Simulation summary

Task: estimate the r2SCAN+U result for CoRhTaO<sub>6</sub> (P4<sub>2</sub>nm, No. 102).
Answer: heat of formation -1.86 eV atom⁻¹

Task: estimate the r2SCAN result for SmZn (Pm-3m, No. 221).
Answer: heat of formation -0.35 eV atom⁻¹

Experimentally, TiRu (Pm-3m) has a formation enthalpy of -154 kJ/mol, or -0.7981 eV/atom (calorimetry).
Task: estimate the r2SCAN0 result for CsCl-type TiRu.
Answer: heat of formation -1.09 eV atom⁻¹

Task: estimate the r2SCAN+rVV10 result for PaOBr (P2/m).
Answer: heat of formation -2.66 eV atom⁻¹

Q: What does r2SCAN give for Y<sub>2</sub>Cr<sub>2</sub>Ni<sub>15</sub> (R-3m, No. 166)?
A: The heat of formation is -0.17 eV atom⁻¹.

Task: estimate the MS2 result for half-Heusler TiNiSn (F-43m).
Answer: heat of formation -0.57 eV atom⁻¹

Task: estimate the r2SCAN result for LaNb<sub>4</sub>S<sub>8</sub> (C2/m, No. 12).
Answer: heat of formation -1.47 eV atom⁻¹

Task: estimate the revTPSS result for InSb2S4Cl (C2/m).
Answer: heat of formation -0.51 eV atom⁻¹

Q: What does r2SCAN+U give for Ca<sub>2</sub>CoRuO<sub>6</sub> (P-1, No. 2)?
A: The heat of formation is -2.11 eV atom⁻¹.

Task: estimate the r2SCAN+U+rVV10 result for Ti<sub>3</sub>AtCl<sub>7</sub> (P1, No. 1).
Answer: heat of formation -1.72 eV atom⁻¹

Task: estimate the r2SCAN0 result for NaV<sub>2</sub>O<sub>5</sub> (Pmmn, No. 59).
Answer: heat of formation -2.60 eV atom⁻¹

Task: estimate the r2SCAN+rVV10 result for C20H22F6S2Sb (P-1).
Answer: heat of formation -0.41 eV atom⁻¹